Calculations on Pt6SnPb5 in #155 with hybrid DFT (HSE06) yield a volume of 21.7 Å3/atom.
With DFT (LDA), we obtain for Bi2Te3 in #8 a volume of 33.7 Å3/atom. In the lab, Bi2Te3 (R-3m) shows a volume of 33.95 Å³/atom (diffraction).
Calculations on Y2Sc2GaN5 in #71 with DFT (PBEsol) yield a volume of 12.3 Å3/atom.
Calculations on fluorite-type LaH2 (+3% biaxial strain parallel to (110)) with DFT (LDA) yield a volume of 14.8 Å3/atom. Measurements on unstrained LaH2 (Fm-3m) find a volume of 15.17 Å³/atom (diffraction).
With DFT (PBEsol), we obtain for Ga3AlAsP3 in Pm a volume of 20.8 Å3/atom.
With PET-OMat-S (machine-learned potential), we obtain for CaO2 in #71 a volume of 13.1 Å3/atom.
With hybrid DFT (HSE06), we obtain for Hg3ZnSe2Te2 in #160 a volume of 30.8 Å3/atom.
With PET-OMat-S (machine-learned potential), we obtain for Ba2TiS2Se2 in I4/mmm a volume of 27.4 Å3/atom.
With GFN1-xTB (tight binding), we obtain for SnSi7 in #8 (+1.6% biaxial strain parallel to (001)) a volume of 23.4 Å3/atom.
Calculations on L12 TiPt3 with DFT (r2SCAN) yield a volume of 15.1 Å3/atom. In the lab, it shows a volume of 14.80 Å³/atom (diffraction).
Calculations on WAg2Ni in #123 with hybrid DFT (HSE06) yield a volume of 15.4 Å3/atom.
Calculations on Al2CS in #115 with DFT (LDA) yield a volume of 14.8 Å3/atom.
With DFT (PBEsol), we obtain for tetragonal YNbO4 in #88 (under uniaxial strain of +0.75% in the [001] direction) a volume of 12.2 Å3/atom. In experiments on unstrained YNbO4 (C2/c), the volume is 12.36 Å³/atom (diffraction).
Calculations on As4O2SeS3 in #1 with HSE06+D3(BJ) yield a volume of 19.8 Å3/atom.
With PET-OMat-S (machine-learned potential), we obtain for zinc-blende AlN (at p = 16 GPa) a volume of 9.9 Å3/atom. In the lab, AlN (P63mc) at ambient pressure shows a volume of 10.43 Å³/atom (diffraction).
Calculations on PtNiSi in P4/nmm with r2SCAN-L yield a volume of 12.9 Å3/atom.
With BEEF-vdW, we obtain for Mo2IrSi3 in #123 a volume of 13.8 Å3/atom.
With PET-OMat-S (machine-learned potential), we obtain for SrCoSi6 in #123 a volume of 16.7 Å3/atom.
Calculations on Pd4AgGaP in #123 with r2SCAN+D3(BJ) yield a volume of 14.9 Å3/atom.
Calculations on MgCd3Te4 in #156 (under uniaxial strain of +2% in the [1-100] direction) with MACE-MPA-0 (machine-learned potential) yield a volume of 36.6 Å3/atom.
Calculations on In3GaP3As in Cm with hybrid DFT (HSE06) yield a volume of 24.9 Å3/atom.
With PET-OMat-S (machine-learned potential), we obtain for WPtNi2 in #119 a volume of 13.1 Å3/atom.
Calculations on wurtzite ZnSe in #186 (+1% biaxial strain parallel to (11-20)) with PET-OMat-S (machine-learned potential) yield a volume of 23.9 Å3/atom. In experiments on unstrained ZnSe (P63mc), the volume is 22.39 Å³/atom (diffraction).
With vdW-DF3-opt2, we obtain for ZnTe in #87 a volume of 33.9 Å3/atom. As measured, ZnTe (F-43m) has a volume of 28.22 Å³/atom (diffraction).
Calculations on AuBiOS in #67 with DFT (r2SCAN) yield a volume of 18.4 Å3/atom.
With hybrid DFT (HSE06), we obtain for Cs3RbAu4 in Pm-3m a volume of 50.5 Å3/atom.
Calculations on Y2B3C in #44 with MACE-MPA-0 (machine-learned potential) yield a volume of 11.2 Å3/atom.
Calculations on NaAgMgSiTe4 in #82 with HISS yield a volume of 32.7 Å3/atom.
With hybrid DFT (HSE06), we obtain for Mg2Hg2STe3 in #25 a volume of 31.7 Å3/atom.
With MS-PBEl, we obtain for BaAuAgSnGe in #5 a volume of 24.6 Å3/atom.
With DFT (LDA), we obtain for Mg2CdZn2S5 in #160 a volume of 21.2 Å3/atom.
Calculations on Hf3TiSe5Te3 in #156 (at p = 4 GPa) with DFT (LDA) yield a volume of 22.0 Å3/atom.